Calculated properties

HSE06@PBE predicts that the (110) surface of AlTaO4 (I41md) (9.2 Å film) has a calculated band gap of 4.97 eV.

r²SCAN predicts that MgY₂S₄ (No. 141) has a calculated widest gap near the Fermi level of 2.271 eV and a calculated gap between filled and empty levels of 2.271 eV. Measurements on MgY2S4 (monoclinic) find a band gap of 2.38 eV.

GGA-PBEsol predicts that the ordered In₀.₅Ga₀.₅P (112̄0) surface (No. 156) (6.1 Å film) has an ionization potential of 5.49 eV.

PBE+D3(BJ) gives indium(II) telluride (No. 187) a calculated band gap of 0.23 eV. Measurements on InTe (tetragonal TlSe-type, I4/mcm) find a band gap of 0.4 eV (77 K, scanning tunnelling spectroscopy).

GGA-PBE predicts that Sn₂Sb₂Se₅ (No. 8) has a volume of 29.3 Å³ per atom.

GGA-PBEsol predicts that Nb2CP (P63/mmc) has a density of states within about 0.4 eV of the Fermi level of 0.337 states/eV per atom.

GGA-PBE gives the point defect v_O[0] in rutile germanium oxide (24-atom cell, Ge-rich) a formation energy of 1.85 eV.

GGA-PBE gives copper (No. 225) a density of states within about 0.4 eV of the Fermi level of 0.324 states/eV per atom, a Drude plasma energy (mean over directions) of 8.936 eV and a resistivity times mean free path, ρλ (mean over directions) of 6.767 10⁻¹⁶ Ω m². When it is measured, the plasma energy is 9.3 eV (bulk).

GGA-PBE predicts that Sr₂MoRuO₆ (No. 87) (remark: doubtful) has a mean electron effective mass of 0.51 electron masses.

vdW-DF-C09 predicts that a neutral Cu vacancy in chalcopyrite CuGaS2 (I-42d) (32-atom cell, from the pure elements) (remark: doubtful: it includes the strain energy of another functional's geometry) has a formation energy of 0.63 eV.

GGA-PBE predicts that ordered Al₀.₅Ga₀.₅P (No. 115) has a transverse speed of sound in a polycrystal of 3.916 km/s and an elastic Debye temperature of 468.5 K.

LDA gives a 2D form of ordered GaTe₀.₅Se₀.₅ (No. 186) (2 layers) a hole mass (harmonic mean over directions) of 0.195 m_e.